Computed values

formula; symmetry; case; expt.; functional; remark; calculated band gap [eV]
TaSe2 (tantalum(IV) selenide); -; two-dimensional (2D) nanosheet, parallel-stacked bilayer, Se on top of Ta; -; HSEsol; -; 0.00
Ti2W2Co2CuAg; Pm; 1 + 1 superlattice; -; r²SCAN; -; 0.00
tetragonal In2BiAs; P-4m2; -; -; HSE; -; 0.00
Li2Se2AsPS2; Pm; 3 + 3 superlattice; -; HSE; -; 0.00
tetragonal PdPtSi; P4/nmm; 1/1 superlattice; -; HSE; -; 0.00
orthorhombic HfGe; Pnma; -; band gap = 0 eV (metallic, no gap); HSE; -; 0.00
tetragonal HfInN2; P4/mmm; 1/1 superlattice; -; SCAN; -; 0.00
Tl2Al2P2SbAs; Pm; 2 + 2 superlattice; -; LDA; -; 0.00
PtAuNiGa; P4/mmm; 2 + 2 superlattice; -; HSE03; -; 0.00
monoclinic MnZnMo2O8; P2; 1/1 superlattice; -; PBEsol+DMFT; doubtful: differences from other cells or methods may come from unequal k-meshes, smearings or other settings; 1.85
orthorhombic MgIrRuCoC; Pmmm; 1/1 superlattice; -; HSE03; -; 0.00
VWB4; Pmma; 2 + 2 superlattice; -; HSE; -; 0.00
orthorhombic MgHfZrIn; Pmma; 1/1 superlattice; -; r²SCAN; -; 0.00
MnB; I41/amd; -; MnB (Pnma): band gap = 0 eV (a metal, no gap); HSE; -; 0.00
monoclinic Cu2AlGaTe4; Pc; 2/2 superlattice; Cu2AlGaTe4 (alloy, I-42d): band gap = 1.45 eV (nanostructure); r²SCAN; -; 0.88
trigonal PdRu; P-3m1; 2/2 superlattice; -; HSE; -; 0.00
orthorhombic Ag4InGa; Amm2; 1/1 superlattice; -; HSEsol; -; 0.00
hexagonal TaN (tantalum mononitride); P63/mmc; -; TaN (ε, hexagonal B35): band gap = 0 eV (a metal, no gap); r2SCAN-L; -; 0.00
rhombohedral Hf2GaC; R-3m; -; -; HSE; -; 0.00
GaTeSiAs; -; two-dimensional (2D) nanosheet, bilayer, 180° twist, Te on top of Si; -; rev-vdW-DF2; -; 0.71
trigonal CsAlAsH; P3m1; -; -; HLE16; -; 2.29
monoclinic TiCl2Br2; P2/c; -; -; HSE06+D3; -; 3.12
tetragonal NbFeNi2; P4/mmm; -; -; LDA; -; 0.00
orthorhombic CdSiAsP; I212121; 1/1 superlattice; -; CAM-B3LYP; -; 4.47